Tb3Fe5O12 in Ia-3d was studied in revPBE (remark: 4f levels left out), where its theoretical lowest direct bandgap equals 0.84 eV.
YNiC2 in No. 38 was studied in MS2, where its a equals 3.598 Å, its lattice constant b equals 4.447 Å and its unit-cell parameter c equals 6.019 Å. When it is measured, a = 3.573, b = 4.508, c = 6.035 Å (orthorhombic CeNiC2-type, Amm2 setting, powder XRD, on the paper's own axes).
CaI2 in P-3m1 was studied in r2SCAN, where its formation energy equals -1.87 eV per atom. As measured, it has a formation enthalpy of -535.9 kJ/mol (298 K).
Within PBEsol with ACBN0's U's, CaFe2O4-type SrIn2O4 (structure relaxed at the r²SCAN level) is found to have a theoretical VBM–CBM gap of 4.44 eV. In the lab, SrIn2O4 (Pnma) shows an optical gap of 3.8 eV (from a Tauc plot, at an unstated temperature, by diffuse reflectance, on a powder).